First-principles data

## Rb2ZnO2 in Ibam
SevenNet-0 (machine-learned potential) results
atomic volume: 19.8 Å³ per atom
observed: Rb2ZnO2 (P21/c): volume = 21.15 Å³/atom (diffraction)